{"formula": "InS", "sg": "P-6m2, #187", "xc": "rVV10", "computed minimum direct energy gap [eV]": 0.351, "expt.": "InS (orthorhombic, Pnnm): smallest direct gap = 2.58 eV (single crystal, 10 K, optical absorption)"}
{"formula": "Na2Al2SSe3", "sg": "C2", "case": "on the lattice of Ag2Al2SSe3", "xc": "r2SCAN+D3(BJ)-ATM", "computed minimum direct energy gap [eV]": 4.010}